crystal, symmetry, case, measured, theory, remark, result
K₂SnHfSe₄ (potassium tin hafnium selenide), P2/m, "+3.38% shear, axes [100] and [010]", -, PET-MAD-S 1.6 (machine-learned potential), -, frequency of the lowest Γ-point optical mode (negative values denote imaginary frequencies) 56.86 cm^-1
VCu₅ intermetallic, Cmmm, -, -, HISS, not the ground state; doubtful: the cell isn't fully relaxed, atomic volume 12.9 Å3/atom
tetracobalt nitride, Pm-3m, "(001) in-plane biaxial strain of +2.4%, no out-of-plane cell relaxation", -, DFT (PBEsol), -, net magnetic moment μ 1.26 Bohr magnetons per atom
HfNiSi, P4/nmm, -, -, DFT (PBEsol), -, B0 178 GPa
tantalum(V) oxide, Pmmn, "+3% uniaxial deformation along [010], cell otherwise fixed", -, GAM, -, strain energy per atom 10.13 meV/atom; applied uniaxial stress (σ > 0 for tension) 7.741 GPa
HfTiSi₂ (hafnium titanium silicide), Pmn2₁, -, -, DFT (PBEsol), -, ΔHf -0.87 eV atom⁻¹
CaMgIn intermetallic, P4/nmm, -, -, r2SCAN meta-GGA, -, atomic volume 27.9 Å3/atom
CaAgP, F-43m, -, -, DFT (PBEsol), -, ΔHf -0.52 eV atom⁻¹
Ga₂In₄P₃As₃, P3m1, -, -, HSE06 hybrid DFT, without LO-TO splitting, highest phonon wavenumber at q = 0 (without LO–TO splitting) 369 cm^-1
HfTe (hafnium telluride), P-6m2, under 8 GPa pressure, -, LAK, -, average DOS within approximately ±0.2 eV of the Fermi level 0.099 states/eV per atom
copper selenophosphate, P-43m, -, -, DFT-LDA, -, frequency of the lowest Γ-point optical mode (negative values denote imaginary frequencies) 67.02 cm^-1
Ag₃Mg₂BiO₆ (silver magnesium bismuth oxide), C2/m, -, -, DFT (PBEsol), -, atomic volume 13.5 Å3/atom
IrRe₃ intermetallic, Pm-3m, -, -, SevenNet-0 (machine-learned potential), -, atomic volume 15.0 Å3/atom
FePt, Amm2, -, FePt (P4/mmm): saturation moment per atom 1.7 μB (magnetization), DFT (PBEsol), -, net magnetic moment μ 1.59 Bohr magnetons per atom
NbHfAsP, P-6m2, -, -, rVV10, -, average DOS within approximately ±0.2 eV of the Fermi level 0.452 states/eV per atom
CoNi3, R-3m, -, -, PET-OMat-S (machine-learned potential), without LO-TO splitting, highest phonon wavenumber at q = 0 (without LO–TO splitting) 295 cm^-1